Simulation summary

DFT-PBEsol gives La₄CuNiO₈ in Cmmm (remark: doubtful) a D(E) averaged from about 0.4 eV below to about 0.4 eV above EF of 0.367 states/eV per atom and a DOS spin polarization near EF of -46.10 %.

PBEsol+D3(BJ) gives a two-dimensional crystal of gamma-indium monoselenide (number of layers: 3) a calculated Eg (direct) of 0.795 eV. Experiment gives bulk InSe (rhombohedral, R3m) a smallest direct gap of 1.35 eV.

DFT-PBEsol gives a neutral N vacancy (site 2 of 4) in ordered Ga₀.₂₅Al₀.₇₅N in Cm (32-atom supercell, -2.25% in-plane biaxial strain, (001)-oriented (hexagonal parent {10-11})) a calculated largest Eg near the Fermi energy of 1.973 eV and a calculated energy separation between the highest filled and lowest empty states of 0.000 eV. Measurements on Ga0.25Al0.75N (alloy, wurtzite, P63mc) find a band gap of 5.25 eV (film, 300 K, deep-UV photoluminescence).

DFT-PBEsol predicts that the (11-20) CSi₃ surface in P3m1 (5.0 Å thin film) has a mean NN distance of 1.974 Å, a slab thickness between the outermost nuclei of 4.344 Å and a smallest interatomic separation of 1.800 Å.